Simulation summary

- L12 Cu3Pd (Pm-3m): SevenNet-l3i5 (machine-learned potential) bulk modulus 152 GPa
- Zn5SSe2Te2 (No. 44), -2.4% uniaxial strain parallel to [100]: DFT-PBEsol mean electron mass 0.10 electron masses
- Pb2W (No. 180): DFT-PBE density of states within about 0.2 eV of the Fermi level 0.718 states/eV per atom
- LiAsSe2 (No. 166): DFT (r2SCAN) energy of formation -0.57 eV per atom
- W2Mg (No. 227): DFT-PBE energy of formation 0.53 eV per atom
- demicheleite-(I) (bismuth sulfide iodide), -1.5% uniaxial strain parallel to [010]: PBE+D3(BJ) (remark: without LO-TO splitting) top optical phonon 280 cm⁻¹ [lab value: BiSI (Pnma): highest zone-centre phonon = 284 cm⁻¹ (film, Raman)]
- Zr2SrBaO6 (No. 38), biaxially strained by +1% in the (001) plane, cell otherwise fixed: DFT-PBE calculated smallest direct gap 3.488 eV
- Cu2TiSc (No. 123), -2.4% (001) biaxial strain: DFT (r2SCAN) net moment 0.16 μB per atom
- PbGe7 (No. 156): SevenNet-0 (machine-learned potential) elastic constant C44 9.23 GPa
- Sn2Cs2Cl3Br3 (No. 25), +2.4% (001) biaxial strain: DFT-PBEsol calculated band gap 0.58 eV [lab value: unstrained CsSnCl1.5Br1.5 (alloy, Pm-3m): band gap = 2.26 eV (diffuse reflectance)]
- Sc2LaS4Br (No. 123): DFT-PBEsol volume 28.6 Å³ per atom
- ordered In0.5Al0.5N (No. 156): GW (G₀W₀@PBEsol) calculated band gap 1.78 eV [lab value: In0.5Al0.5N (alloy, wurtzite, P63mc): optical gap = 2.56 eV (film, sputtered on sapphire, degenerate n-type 10^20-10^21 cm-3, Burstein-Moss shifted)]
- HgAg2SiTe4 (No. 121): MACE-MPA-0+D3(BJ) (machine-learned potential) bulk modulus 42 GPa
- Co2Fe3 (No. 139): DFT (r2SCAN) density of states within about 0.2 eV of the Fermi level 0.410 states/eV per atom, spin polarisation near the Fermi level -37.01 %, largest spin moment on one atom 2.949 μB
- Sc2In2AlN5 (R3m): DFT-PBEsol hole mass (harmonic mean over directions) 0.563 m_e
- LiNO3 (R3m): PBE+D3 mean electron mass 2.06 electron masses
- InBAsSb (No. 160), under 1 GPa: DFT-PBEsol lattice constant a 3.301 Å, lattice constant c 25.99 Å, density 6.544 g/cm³, mean distance to the nearest neighbour 2.284 Å
- Al9Cu2Ni2Ti2 (No. 156), +3.38% [0001]/[11-20] shear strain: DFT-PBEsol density of states within about 0.4 eV of the Fermi level 0.472 states/eV per atom, energy relative to the unstrained cell 3.541 meV/atom, shear stress 2.197 GPa
- zinc-blende CdTe (F-43m): SevenNet-l3i5 (machine-learned potential) volume 36.4 Å³ per atom [lab value: volume = 34.01 Å³/atom (diffraction)]
- PtFe (Pm-3m): WC (remark: not the ground state) volume 13.8 Å³ per atom [lab value: PtFe (P4/mmm): volume = 13.80 Å³/atom (diffraction)]
- rhombohedral tricalcium silicate (No. 160): HSE06@PBE calculated band gap 4.85 eV
- Ni5PdCoFe7 (No. 99), biaxially strained by -1.5% in the (001) plane, cell otherwise fixed: vdW-DF-C09 density of states within about 0.4 eV of the Fermi level 0.961 states/eV per atom, spin polarisation near the Fermi level -13.12 %, largest spin moment on one atom 2.560 μB
- AgSe (No. 15): DFT (LDA) volume 20.1 Å³ per atom
- GeBi2Se2Te2 (Imm2): PET-OMAD-S (machine-learned potential) volume 30.0 Å³ per atom